{"formula": "WAsBr", "sg": "P-6m2", "case": "at 1.5 GPa", "xc": "PBE+D3(BJ)", "calculated band gap [eV]": 0.00}
{"formula": "HfV2TiO8", "sg": "Pm", "case": "at 8 GPa", "xc": "DFT-r2SCAN", "net magnetic moment [μB/atom]": 0.17}
{"formula": "beta-quartz SiO₂", "case": "(10-10) biaxial strain, ε = +1.2%", "xc": "HSE06@PBE", "calculated band gap [eV]": 7.45, "observed": "unstrained SiO2 (P3121): band gap 8.6 eV (XPS valence edge plus core-level electron energy loss onset)"}
{"formula": "niobium manganese boride NbMnB₂", "sg": "No. 38", "case": "FM ordering", "xc": "DFT-r2SCAN", "density of states within about 0.4 eV of the Fermi level [states/eV per atom]": 0.304, "spin polarisation near the Fermi level [%]": 4.35, "largest spin moment on one atom [μB]": 2.887}
{"formula": "sodium magnesium telluride Na₂Mg₃Te₄", "sg": "No. 215", "xc": "AM05", "remark": "without LO-TO splitting", "highest zone-center phonon frequency [cm-1]": 282}
{"formula": "Y3Sc2InN6", "sg": "P2/m", "case": "-1.5% uniaxial strain along [100]", "xc": "DFT-PBEsol", "lattice constant a [Å]": 5.659, "lattice constant b [Å]": 3.346, "lattice constant c [Å]": 8.177, "density [g/cm³]": 5.959, "mean distance to the nearest neighbour [Å]": 2.311, "shortest distance from Sc to its first shell of neighbours [Å]": 2.281}
{"formula": "strontium zinc antimonide SrZn₂Sb₂", "sg": "No. 164", "case": "+3% uniaxial strain parallel to [11-20]", "xc": "RPBE", "calculated band gap [eV]": 0.00, "observed": "unstrained SrZn2Sb2 (P-3m1): band gap 0.27 eV (polycrystal, thermal gap from the Seebeck maximum)"}
{"formula": "TlKH₄N₂", "sg": "No. 6", "xc": "AM05", "calculated smallest direct gap [eV]": 1.522}
{"formula": "VO2", "sg": "Pmc21", "xc": "DFT-PBE", "remark": "not the ground state; doubtful: the cell's symmetry or starting geometry may have kept it from a lower structure", "net magnetic moment [μB/atom]": 0.00}
{"formula": "In2Al2AsSb3", "sg": "Pmm2", "xc": "DFT-PBEsol", "mean electron effective mass [m_e]": 0.04}
{"formula": "Au3NiSn4", "sg": "Pmma", "xc": "MS2", "density of states within about 0.4 eV of the Fermi level [states/eV per atom]": 0.362}
{"formula": "AgCuSn₂ intermetallic", "sg": "No. 25", "xc": "PET-MAD-S 1.6 (machine-learned potential)", "volume [Å³/atom]": 21.2}
{"formula": "Cs2Cd3N2Se", "sg": "P6/mmm", "xc": "DFT-PBE", "remark": "doubtful", "shear modulus (Hill average) [GPa]": 4.37, "Young's modulus (Hill average) [GPa]": 12.26, "elastic constant C11 [GPa]": 56.56, "elastic constant C12 [GPa]": 52.16, "elastic constant C13 [GPa]": 3.45, "elastic constant C33 [GPa]": 16.91}
{"formula": "Ga3AlP4", "sg": "R3m", "xc": "AM05", "calculated smallest direct gap [eV]": 1.716}
{"formula": "Rb2InScSe4", "sg": "I-42m", "xc": "DFT (LDA)", "hole mass (harmonic mean over directions) [m_e]": 1.634}
{"formula": "Pt", "sg": "Fm-3m", "xc": "DFT-PBEsol", "density of states within about 0.2 eV of the Fermi level [states/eV per atom]": 1.804, "mean Fermi velocity [10⁵ m/s]": 4.358, "Drude plasma energy (mean over directions) [eV]": 8.810, "resistivity times mean free path, ρλ (mean over directions) [10⁻¹⁶ Ω m²]": 3.455, "observed": "plasma energy 5.15 eV (Drude fit by eye to infrared optical constants)"}
{"formula": "HgZnSeTe", "sg": "R3m", "case": "on the lattice of CdZnSeTe", "xc": "DFT-PBEsol", "mean distance to the nearest neighbour [Å]": 2.533, "mean distance from the Hg site to its 4 nearest neighbours [Å]": 2.689}
{"formula": "YCd intermetallic", "sg": "No. 221", "xc": "PET-OMat-S (machine-learned potential)", "remark": "without LO-TO splitting", "highest zone-center phonon frequency [cm-1]": 120}
{"formula": "Ba2AgSb", "sg": "Fm-3m", "case": "+0.5% biaxial strain in the (110) plane", "xc": "DFT-PBE", "remark": "doubtful: the gap is so narrow that the bands may be inverted", "mean electron effective mass [m_e]": 0.15}
{"formula": "ScLi₂SbS₄", "sg": "No. 12", "xc": "DFT-PBEsol", "calculated band gap [eV]": 1.08}
{"formula": "GeSe", "sg": "Ibam", "xc": "SCAN", "remark": "doubtful: it includes the strain energy of another functional's geometry", "formation energy [eV/atom]": -0.08, "observed": "GeSe (Pnma): formation enthalpy -50.3 kJ/mol (298.15 K)"}
{"formula": "PtMoS4", "sg": "P2/m", "xc": "vdW-DF-cx", "density of states within about 0.2 eV of the Fermi level [states/eV per atom]": 0.561}
{"formula": "aluminum antimonide Al₃Sb", "sg": "No. 139", "xc": "DFT-PBEsol", "density of states at the Fermi level [states/eV per atom]": 0.486, "mean Fermi velocity [10⁵ m/s]": 11.68, "elastic constant C11 [GPa]": 65.49, "elastic constant C12 [GPa]": 72.75, "elastic constant C13 [GPa]": 62.66, "elastic constant C33 [GPa]": 60.87}
{"formula": "W₂S₃Se", "sg": "No. 156", "xc": "rev-vdW-DF2", "volume [Å³/atom]": 18.3}